Calculated properties

HfGe2 (No. 180)
functional: hybrid DFT (HSE06)
calculated energy gap: 0.00 eV
observed: HfGe2 (Cmcm): band gap 0 eV (a metal, no gap)

ZnGaPS (No. 160)
functional: HSE06+D3
calculated energy gap: 2.79 eV

Ba4Mg3Al4O12 (No. 139)
functional: DFT (r2SCAN)
calculated energy gap: 1.47 eV

KCaAgSnO4 (No. 14)
functional: hybrid DFT (HSE06)
calculated energy gap: 2.94 eV

Ag2Mg29GeO32 (No. 65)
functional: hybrid DFT (HSE06)
calculated energy gap: 3.52 eV

Ag8Hg3HfSn3TcTe8Se8 (No. 5)
functional: hybrid DFT (HSE06)
calculated energy gap: 0.56 eV

Mg16TeSe12S3 (P63/mmc)
functional: hybrid DFT (HSE06)
calculated energy gap: 3.18 eV

ZnTi4Se8I (R3m)
functional: r2SCAN+rVV10
calculated energy gap: 0.00 eV

NaLaHf2O6 (No. 31)
functional: DD-RSH-CAM with spin-orbit coupling
calculated energy gap: 7.04 eV

Ca15Zn4BeO20 (No. 1)
functional: r2SCANh
calculated energy gap: 4.51 eV

Gd6CmO12 (No. 148)
functional: hybrid DFT (HSE06)
calculated energy gap: 1.59 eV

K8HC13O(OH)7 (P-1)
functional: hybrid DFT (HSE06)
calculated energy gap: 0.21 eV

YI (No. 187)
functional: DFT (r2SCAN)
calculated energy gap: 0.00 eV

Sr15Cu(O2)16 (No. 12)
functional: r2SCAN0
calculated energy gap: 4.73 eV

Li2CuPO4 (No. 154)
functional: hybrid DFT (HSE06)
calculated energy gap: 4.13 eV

Ba3Ge8Si4O27 (C2)
functional: hybrid DFT (HSE06)
calculated energy gap: 5.54 eV

TlDy15O23(O2) (P1)
functional: hybrid DFT (HSE06)
remark: 4f levels left out
calculated energy gap: 4.14 eV

Mg4ThN4 (No. 87)
functional: hybrid DFT (HSE06)
calculated energy gap: 1.93 eV

K16CoMo7O32 (Pm)
functional: r2SCAN+U
calculated energy gap: 0.70 eV

Mn2Si (No. 12)
functional: DFT (r2SCAN)
calculated energy gap: 0.00 eV

Zn2GeTe4 (No. 82)
functional: r2SCANh
calculated energy gap: 1.18 eV

Cd15PdTe15 (No. 31)
functional: hybrid DFT (HSE06)
calculated energy gap: 0.95 eV

NaZr8TaC8Bi2 (No. 166)
functional: DFT (r2SCAN)
calculated energy gap: 0.00 eV

KVO3 (No. 57)
functional: hybrid DFT (HSE06)
calculated energy gap: 4.66 eV
observed: band gap 3.1 eV (powder, 295 K, diffuse reflectance)